Calculated properties

At the r2SCAN + SOC level, Ge1 La1 Mn2 P1 [I4mm] shows a μ_orb of Mn (spins ∥ c) of 0.009 μ_B and a m_orb(Mn) for M ∥ a of 0.013 μ_B.
According to HSE06 + SOC, electrons in Be1 Te4 Zn3 [I-42m] has a Seebeck coefficient (1e+18 cm⁻³ doping, 300 K) of -466 uV/K, a Seebeck coefficient (1e+19 cm⁻³ doping, 300 K) of -283 uV/K, a Seebeck coefficient (1e+20 cm⁻³ doping, 300 K) of -145 uV/K and a Seebeck coefficient (1e+21 cm⁻³ doping, 300 K) of -58 uV/K.
At the r2SCAN+rVV10 level, Au1 O2 Pd1 Rb5 [P4/mmm] shows a V_zz at the Au nucleus of 0.18 ×10²¹ V/m², an Au quadrupolar asymmetry parameter η_Q of 0.00, a modulus of the gold nuclear quadrupole coupling e²Qq/h of 2.38 MHz and a highest nuclear quadrupole resonance frequency of gold of 1.19 MHz.
According to r2SCAN + SOC, Ba2Ca2Sb2S [I4/mmm] (remark: The undoped crystal's own electrons and holes change the coefficient by 10 μV/K or more up to 10¹⁸ per cm³ at 900 K, and the second set's often at heavier doping and lower temperature too. Those values hang on the gap, and on giving electrons and holes the same relaxation time. r2SCAN usually makes a gap too narrow. HSE06 gives these bands a gap of 0.88 eV) has an a-axis electrical conductivity per relaxation time σ/τ of the undoped material at 300 K of 2.6e-06 ×10¹⁸ per Ω m s and a σ_cc/τ at zero doping and T = 300 K of 4.4e-07 ×10¹⁸ per Ω m s.
According to DFT-r2SCAN, Ca10 Ge3 Pt7 [P63/mcm] has a Ge quadrupolar asymmetry parameter η_Q of 0.19.
According to G0W0 from HSE06, monoclinic copper germanium sulfide [Cc] (geometry: r2SCAN) has a calculated lowest direct bandgap of 1.42 eV. When Cu2GeS3 (Cc) is measured, the band gap is 1.59 eV (exciton photoluminescence).
At the r2SCAN + SOC level, Au1 Co1 Fe2 N1 [P4/mmm] shows a μ_orb of Fe (spins ∥ c) of 0.073 μ_B, a μ_orb of Au (spins ∥ c) of 0.056 μ_B and a m_orb(Fe) for M ∥ a of 0.056 μ_B.
According to DFT-r2SCAN, Ca5 F2 N4 Ta1 [Amm2] has a magnetization M of 0.00 μB per atom.
According to r2SCAN+U, HoVO3 [P21/c] has an elastic stiffness constant C11 of 333 GPa, an elastic stiffness constant C12 of 118 GPa, an elastic stiffness constant C13 of 144 GPa, an elastic stiffness constant C22 of 305 GPa, an elastic stiffness constant C23 of 168 GPa and an elastic stiffness constant C33 of 357 GPa.
According to DFT-r2SCAN, Au2 Cu1 Zn1 [P4/mmm] has a V_zz at the Au nucleus of -3.03 ×10²¹ V/m² and an Au quadrupolar asymmetry parameter η_Q of 0.00.
According to r2SCAN + SOC, Ge1 Ni5 [Cmmm] has a magnetocrystalline anisotropy constant of 0.57 MJ/m³, a magnetic anisotropy energy (MAE) of 0.046 meV per magnetic atom, an anisotropy field of 3.7 T, a dimensionless magnetic hardness (κ) of 2.19 and an upper limit of the energy product of 30 kJ/m³.
At the r2SCAN with HSE06 band edges level, Cr on Ge's site in Sr7GeN6 [Pbcn] (in equilibrium with the phases into which the crystal would decompose) (remark: further charges may be stable) shows a ΔH_f (E_F = E_VBM + E_g/2) of -0.20 eV.
At the DFT-r2SCAN level, Ir4 Mn1 Ti3 [P4/mmm] shows a modulus of the iridium nuclear quadrupole coupling e²Qq/h of 170 MHz and a highest nuclear quadrupole resonance frequency of iridium of 96.9 MHz.
At the r2SCAN with HSE06 band edges level, antisite Ca on the Ba sublattice (Ca_Ba) in Ba3 Ca2 N6 Si2 [C2/c] (4e (0, 0.1, 0.25), under optimal growth conditions for forming this defect) shows a ΔH_f (E_F = E_VBM + E_g/2) of 0.32 eV.
According to r2SCAN with HSE06 band edges, W on Sb's site in Ba2ScSbO6 [Fm-3m] (in the growth that favours it most) has a formation energy at the VBM for charge state +1 of -3.02 eV, a formation energy at the VBM for charge state 0 of 0.92 eV, a formation energy at the VBM for charge state -1 of 5.26 eV and a formation energy at the VBM for charge state -2 of 9.97 eV.
At the HSE06 + SOC level, electrons in β-InSe [P63/mmc] shows a Seebeck coefficient (1e+20 cm⁻³ doping, 300 K) of -23 uV/K.
At the DFT-HSE06 level, Sn on Ga's site next to a vacancy of O in β-Ga2O3 [C2/m] (remark: Sn_Ga–v_O(+2) is lower with its parts further apart) shows a metastable E(+/2+) - E_VBM of 1.25 eV and a metastable E_CBM - E(+/2+) of 2.94 eV.
According to DFT-r2SCAN, Cl18 Sc1 Ta6 [R-3] has a formation energy relative to the convex hull of 0.0 meV atom⁻¹, a cohesive energy of 4.69 eV/atom, a mass density of 4.70 g/cm^3 and a formation energy per atom including spin-orbit coupling of -1.687 eV/atom.
According to r2SCAN + SOC, Cr2N [P2/c] has a magnetocrystalline anisotropy constant of 0.15 MJ/m³ and a magnetic anisotropy energy (MAE) of 0.015 meV per magnetic atom.
According to DFT-r2SCAN, KReO4 [I41/a] (at 300 K) has a heat-capacity-weighted anharmonic phonon linewidth as a percentage of frequency of 3.6.
According to r2SCAN + SOC, holes in gallium(II) sulfide [P-6m2] has a Seebeck coefficient (1e+21 cm⁻³ doping, 600 K) of 57 uV/K.
At the r2SCAN + SOC level, Fe4 Mn1 Ta5 [P4/mmm] shows a μ_orb of Mn (spins ∥ c) of -0.009 μ_B and a μ_orb of Mn (spins ∥ [110]) of -0.007 μ_B.
At the r2SCAN + SOC level, Ni2RuPt3 [Cmmm] shows a m_orb(Ru) for M ∥ a of 0.063 μ_B and a μ_orb of Ru (spins ∥ c) of 0.046 μ_B.
At the DFT-r2SCAN level, Au1 La2 Ni1 [Pmn21] shows a V_zz at the Au nucleus of 22.9 ×10²¹ V/m² and an Au quadrupolar asymmetry parameter η_Q of 0.43.